Computed values

RbMgSb (rubidium magnesium antimonide) [P4/nmm] by HSE06 -> theoretical least direct gap 1.70 eV
MgPt(BO3)2 [R-3] by HSE06 -> theoretical least direct gap 4.24 eV
Li3Zn3PTe3 [Cmc21] by HSE06 -> theoretical least direct gap 2.10 eV, theoretical band gap with spin-orbit coupling 1.90 eV, density 4.55 g/cm³, energy above competing phases 94 meV/atom
Cs4BeN2 (cesium beryllium nitride) [R-3m], no spin by r²SCAN+rVV10 -> theoretical least direct gap 1.16 eV
Ba2NF [P-3m1] by HSE06 -> theoretical least direct gap 2.56 eV
Ba2YTaO6 [Fm-3m] by HSE06 -> theoretical least direct gap 4.98 eV [experimental value: band gap = 4.6 eV (powder, diffuse reflectance)]
SnBrF3 [I4mm] by HSE06 -> theoretical least direct gap 3.11 eV
K3TlF4 (potassium thallium fluoride) [R3m] by HSE06 -> theoretical least direct gap 5.22 eV
RbKPtTe2 (rubidium potassium platinum telluride) [Imm2] by HSE06 -> theoretical least direct gap 2.24 eV
GeO2 [P42/nmc] by HSE06 -> theoretical least direct gap 4.15 eV [experimental value: GeO2 (rutile, P42/mnm): band gap = 4.68 eV (10 K, optical absorption)]
InOF [Fddd] by HSE06 -> theoretical least direct gap 3.11 eV
Cs2ZnBr4 (cesium zinc bromide) [Pnma] by HSE06 -> theoretical least direct gap 5.16 eV